{"formula": "Cu2AlFeS4", "sg": "I-4", "xc": "HSE06", "highest spin moment of any atom [μ_B]": 3.814}
{"formula": "Ir4Co3Ni3", "sg": "P4/mmm", "case": "periodic 1/1 multilayer", "xc": "GGA-PBEsol", "cell volume per atom [Å^3/atom]": 11.9}
{"formula": "GdYAl4", "sg": "F-43m", "case": "periodic 1/1 multilayer", "xc": "PBEsol+SOC", "magnetization M [Bohr magnetons per atom]": 1.26}
{"formula": "Zr3Cd", "sg": "Pm-3n", "xc": "PET-OMAD-S (machine-learned potential)", "ΔHf [eV/atom]": -0.11}
{"formula": "PdAl", "sg": "Pnma", "xc": "optB88-vdW", "D(E) averaged from about 0.4 eV below to about 0.4 eV above EF [states/eV per atom]": 0.263}
{"formula": "ScSF", "sg": "P4/nmm", "xc": "mBJ", "electron effective mass [m0]": 0.60}
{"formula": "CsAuS2", "sg": "P4/mbm", "xc": "LDA", "theoretical electronic band gap [eV]": 0.99}
{"formula": "Mo4Co2CuNi", "sg": "Pmm2", "case": "periodic 1/1 multilayer", "xc": "GGA-PBEsol", "D(E) averaged from about 0.4 eV below to about 0.4 eV above EF [states/eV per atom]": 0.832}
{"formula": "D019 Ti3Sn", "sg": "P63/mmc", "xc": "GGA-PBEsol", "cell volume per atom [Å^3/atom]": 17.3}
{"formula": "Ta2GaC", "sg": "R3m", "xc": "PET-MAD-S 1.6 (machine-learned potential)", "C44 [GPa]": 116.2, "Poisson's ratio (Hill)": 0.258, "longitudinal sound velocity vl (polycrystalline) [km/s]": 4.806, "transverse acoustic velocity vT in polycrystalline form [km/s]": 2.746, "Debye temperature derived from elastic moduli [K]": 376.1}
{"formula": "B2 RhGa", "sg": "Pm-3m", "xc": "MS2", "remark": "doubtful: it includes the strain energy of another functional's geometry", "ΔHf [eV/atom]": -0.76, "experiment": "formation enthalpy -146.4 kJ/mol (powder, high-temperature direct synthesis calorimetry)"}
{"formula": "W2CoIr", "sg": "Pmma", "case": "periodic 1/1 multilayer", "xc": "PET-OMat-S (machine-learned potential)", "Hill-averaged shear modulus GH [GPa]": 115.5, "isotropic Young's modulus in the Voigt–Reuss–Hill (VRH) scheme [GPa]": 305.5, "Poisson's ratio (Hill)": 0.323, "longitudinal sound velocity vl (polycrystalline) [km/s]": 4.951, "transverse acoustic velocity vT in polycrystalline form [km/s]": 2.530, "Debye temperature derived from elastic moduli [K]": 348.1}